When orthorhombic ordered In0.75Al0.25P0.75As0.25 (Amm2, #38) is calculated with DFT-PBEsol, the volume is 24.7 Å³/atom.

We ran LAK on rhombohedral CsK2Au3Bi2 (R-3m, #166) and found that its volume is 35.8 Å³/atom.

When ceria (cerium(IV) oxide) (under uniaxial strain of +0.75% in the [001] direction) is calculated with revTPSS, the volume is 13.5 Å³/atom. Measurements on unstrained CeO2 (Fm-3m) find a volume of 13.18 Å³/atom (298 K, diffraction).

We ran DFT (r2SCAN) on cubic NiAgIn (F-43m, #216) and found that its volume is 18.3 Å³/atom.